formula & symmetry & system & functional & volume [A^3/atom] & measured \\
\hline
cubic perovskite strontium titanium trioxide & - & at a pressure of 5 GPa & rev-vdW-DF2 & 11.8 & SrTiO3 (Pm-3m) at ambient pressure: volume 11.91 Å³/atom (diffraction) \\
LaAuSn & #186 & - & DFT-r2SCAN & 26.3 & - \\
Ba2CaTi3O9 & #38 & +0.75% (001) biaxial strain & DFT-PBE & 13.1 & - \\
ordered Sb2S1.5Te1.5 & #12 & - & PBE+D3(BJ) & 28.2 & - \\
rock-salt strontium monotelluride & - & uniaxial [001] strain of +2.4% & DFT (LDA) & 35.4 & - \\
Cs2PbSnBr6 & #123 & - & DFT-PBE & 42.4 & - \\
thortveitite-type cadmium diarsenate & #12 & - & PET-MAD-S 1.6 (machine-learned potential) & 13.7 & volume 13.55 Å³/atom (293 K, diffraction) \\
CdCoTi2O6 & #26 & - & PBE+U & 10.8 & - \\
NbSi7C8 & #156 & -1.5% (0001) biaxial strain & PET-MAD-S 1.6 (machine-learned potential) & 10.6 & - \\
Sc2InGaSe6 & #187 & - & MACE-MPA-0 (machine-learned potential) & 26.2 & - \\
rock-salt lithium chloride & #225 & +1% (111) biaxial strain & DFT-PBE & 17.4 & unstrained LiCl (Fm-3m): volume 17.00 Å³/atom (diffraction) \\
silicon(IV) oxide & #33 & - & Tersoff (force field) & 15.8 & SiO2 (P3221): volume 12.55 Å³/atom (diffraction) \\